Computed values

Bi2O2ClBr, sheet
functional: DFT (PBEsol)
ionisation energy: 7.21 eV

BaMnSb₂ [I4/mmm]
functional: DFT (PBEsol)
magnetic moment per atom: 0.00 Bohr magnetons per atom

V₃SSe₂Te₃, nanosheet, on the lattice of Pt3SSe2Te3
functional: DFT-LDA
remark: doubtful
electronic density of states near the Fermi level (within about 0.2 eV): 1.098 states/eV per atom

CdCl2 [R-3m], +1% biaxial strain in the (0001) plane
functional: PBE+D3(BJ)
elastic strain energy: 0.995 meV atom⁻¹
mean in-plane stress σ_∥ (positive = tensile): 0.628 GPa

Mo₃CrN₄ [P3̄m1]
functional: r2SCAN meta-GGA
formation energy from the elements: -0.47 eV/atom

β-Si₃N₄
functional: DFT (PBEsol)
calculated density: 3.177 g/cm³
mean NN distance: 1.737 angstrom
cell length a: 7.627 angstrom
cell length c: 2.911 angstrom
shortest Si nearest-neighbor distance: 1.734 angstrom
experiment: density 3.2 g/cm³ (ceramic, hot-pressed, >95% Si3N4), a = 7.609, c = 2.908 Å (diffraction)

YbNi₂SiGe [I4mm], +6.75% shear strain between [100] and [001]
functional: DFT (PBE)
mean NN distance: 2.434 angstrom
shortest Si–X distance (X in the first shell): 2.274 angstrom
longest Si–neighbour distance in the first coordination sphere: 2.531 angstrom

In2AlSbAs2 [I-4m2], -1% biaxial strain in the (001) plane
functional: DFT (PBE)
cell length a: 4.328 angstrom
cell length c: 18.70 angstrom
calculated density: 5.007 g/cm³
mean NN distance: 2.626 angstrom
shortest As–X distance (X in the first shell): 2.532 angstrom
longest As–neighbour distance in the first coordination sphere: 2.680 angstrom

PtNiSi [F4̄3m]
functional: DFT (PBE)
remark: without LO-TO splitting
highest phonon wavenumber at q = 0 (without LO–TO splitting): 354 1/cm

CoNiCu [C2]
functional: MACE-MPA-0 (machine-learned potential)
remark: without LO-TO splitting
highest phonon wavenumber at q = 0 (without LO–TO splitting): 256 1/cm

As₂SiMoO₈ [Pm]
functional: rev-vdW-DF2
calculated density: 3.799 g/cm³
mean NN distance: 1.732 angstrom
cell length a: 4.849 angstrom
lattice parameter b: 6.782 angstrom
cell length c: 5.347 angstrom
β angle of the conventional unit cell: 92.53 °

ordered AlP₀.₇₅As₀.₂₅ [I4̄2m], +1% biaxial strain in the (001) plane
functional: DFT (PBEsol)
lowest zone-center optical phonon frequency (negative if imaginary): 121.5 1/cm

SnZnSSe [P4/mmm]
functional: r2SCAN meta-GGA
calculated band gap: 0.00 eV

FePdNi₂ [R3m], -1% uniaxial strain along [0001]
functional: r2SCAN meta-GGA
electronic density of states near the Fermi level (within about 0.2 eV): 0.983 states/eV per atom
average electron speed at the Fermi level: 3.211 10⁵ m/s
spin polarization near the Fermi level: -71.57 %
largest atomic spin magnetic moment: 3.043 μB
elastic strain energy: 1.183 meV atom⁻¹
stress along the uniaxial loading direction (positive for tension): -2.753 GPa

BiMn₂ScO₆ [R3]
functional: DFT (PBE)
cell volume per atom: 11.9 Å³ per atom

Li₈PbO₆ [R3̄], +2.25% shear strain between [1-100] and [0001]
functional: DFT (PBEsol)
elastic strain energy: 0.866 meV atom⁻¹
σ_shear: 1.335 GPa